Simulation summary

Task: estimate the r²SCAN result for α-Si2Sr.
Answer: average volume per atom 23.3 A^3/atom
Experiment gives it a volume of 23.26 Å³/atom (diffraction).

Task: estimate the CHGNet 0.3.0 (machine-learned potential) result for Ti3MoSi8 (C222).
Answer: average volume per atom 14.0 A^3/atom

Q: What does rev-vdW-DF2 give for WMo3Se2Te6 (Pm) (+0.5% biaxial strain in the (001) plane)?
A: The average volume per atom is 24.4 A^3/atom.

Task: estimate the AM05 result for B2 CuPd (No. 221) (-1% (001) biaxial strain).
Answer: average volume per atom 12.8 A^3/atom
In experiments on unstrained CuPd (Pm-3m), the volume is 13.34 Å³/atom (diffraction).

Q: What does GFN1-xTB (tight binding) give for the lithium copper titanium sulfide LiCuTi4S8 (No. 216) (-1% uniaxial deformation along [111])?
A: The average volume per atom is 17.3 A^3/atom.

Task: estimate the PBE+D3(BJ) result for HfSSe (P3m1) (-4.5% uniaxial strain along [0001]).
Answer: average volume per atom 22.0 A^3/atom

Task: estimate the PBEsol result for AlAsBiP (No. 156).
Answer: average volume per atom 27.0 A^3/atom

Task: estimate the PBE+D3(BJ) result for the calcium bismuth tantalum oxide Ca3BiTaO7 (No. 107) (external pressure of 2 GPa).
Answer: average volume per atom 15.5 A^3/atom

Q: What does PET-OMat-S (machine-learned potential) give for zinc blende Sn0.5Ge0.5?
A: The average volume per atom is 30.0 A^3/atom.

Q: What does PET-OMat-S (machine-learned potential) give for Ge9C (Imm2)?
A: The average volume per atom is 21.1 A^3/atom.

Q: What does LDA+SOC give for the sodium indium iodide NaInI4 (No. 156)?
A: The average volume per atom is 33.0 A^3/atom.
Measurements on NaInI4 (P21/c) find a volume of 42.34 Å³/atom (diffraction).

Q: What does PBEsol give for ordered In0.75Ga0.25Te (No. 97) (+3% (110) biaxial strain)?
A: The average volume per atom is 30.7 A^3/atom.